Task: estimate the DFT-PBE result for CsHgBi (space group Cmcm).
Answer: volume per atom 50.4 Å3/atom

Q: What does DFT-r2SCAN give for YCo13 (space group Fm-3c)?
A: The volume per atom is 12.3 Å3/atom.

Task: estimate the DFT-r2SCAN result for Gd2HgSe4 (space group I-42d).
Answer: volume per atom 28.8 Å3/atom

Task: estimate the DFT-r2SCAN result for BaYCu2Ge2 (space group P-3m1).
Answer: volume per atom 22.2 Å3/atom

Q: What does DFT-PBE give for Nb6SiB3 (space group Amm2)?
A: The volume per atom is 13.6 Å3/atom.

Q: What does r2SCAN+U give for KMnCl2F (space group P4/mmm)?
A: The volume per atom is 21.7 Å3/atom.

Task: estimate the r2SCAN+rVV10 result for Ba2Ga6Se11 (space group P1).
Answer: volume per atom 26.5 Å3/atom

Task: estimate the DFT-r2SCAN result for ThNi2P2 (space group Pnma).
Answer: volume per atom 15.8 Å3/atom

Task: estimate the r2SCAN+rVV10 result for Hf4S (space group P6_3/mmc).
Answer: volume per atom 20.4 Å3/atom

Task: estimate the DFT-r2SCAN result for GdW2N4 (space group Pmm2).
Answer: volume per atom 12.4 Å3/atom

Task: estimate the rev-vdW-DF2 result for HgHCl (space group P4/nmm).
Answer: volume per atom 23.9 Å3/atom

Q: What does DFT-PBE give for Tl3GaCl6 (space group P2_1/c)?
A: The volume per atom is 31.0 Å3/atom.

Task: estimate the r2SCAN+rVV10 result for La4Bi4O3S8F (space group I-42m).
Answer: volume per atom 22.2 Å3/atom

Task: estimate the r2SCAN+U+rVV10 result for Fe2TeCl2 (space group I-4m2).
Answer: volume per atom 25.8 Å3/atom

Q: What does DFT-r2SCAN give for K2SrSn4 (space group P21/m)?
A: The volume per atom is 38.0 Å3/atom.

Task: estimate the DFT-r2SCAN result for LiCu3Ni4O8 (space group C2/m).
Answer: volume per atom 9.0 Å3/atom

Task: estimate the DFT-r2SCAN result for MgPdCuAu (space group P4/nmm).
Answer: volume per atom 15.1 Å3/atom

Task: estimate the DFT-r2SCAN result for ordered Mg0.5Hg1.5In (space group P-6m2).
Answer: volume per atom 24.3 Å3/atom

Task: estimate the DFT-HSE06 result for Sm3GaO6 (space group Cmc2_1).
Answer: volume per atom 14.2 Å3/atom
In the lab, it shows a volume of 14.28 Å³/atom (diffraction).

Q: What does DFT-PBE give for LiMnNiSn (space group F-43m)?
A: The volume per atom is 14.3 Å3/atom.

Task: estimate the DFT-r2SCAN result for Ta3Os3BeSi2 (space group P-62m).
Answer: volume per atom 14.0 Å3/atom

Task: estimate the DFT-r2SCAN result for NaNiFeO3 (space group P3m1).
Answer: volume per atom 10.1 Å3/atom

Task: estimate the DFT-HSE06 result for LuScO3 (space group Cmcm).
Answer: volume per atom 11.5 Å3/atom

Task: estimate the DFT-r2SCAN result for Hf4Sb2H (space group I4/mmm).
Answer: volume per atom 19.0 Å3/atom